Computed values

- SiSn [F-43m]: rSCAN average volume per atom 27.1 Å³ per atom
- InTeI [P2₁/c], on the lattice of AuTeI: HSE06@PBE calculated bandgap 1.32 eV
- Ba₂MgBr₆ [P3̄m1]: AM05 hole conductivity effective mass (directional harmonic mean) 3.594 m0
- PtTe2 [P-3m1], -1.5% biaxial strain in the (10-10) plane: DFT (r2SCAN) average volume per atom 25.5 Å³ per atom; vs observed: unstrained PtTe2 (P-3m1): volume 24.43 Å³/atom (diffraction)
- BaAlGa [P6̄m2]: DFT (PBEsol) (remark: without LO-TO splitting) highest phonon wavenumber at q = 0 (without LO–TO splitting) 269 cm-1
- Pb₃S₂Se [P3̄m1], +1.5% uniaxial strain along [11-20]: HSE06@PBE calculated bandgap 0.52 eV
- AuAl [Fd3̄m], on the lattice of LiAl: DFT (LDA) minimum optical phonon frequency ω_min at the Γ point (imaginary modes negative) 122.7 cm-1
- Ga₂AlN₃ [P3m1], P3m1 order with 33% unlike pairs: DFT (PBEsol) average volume per atom 11.1 Å³ per atom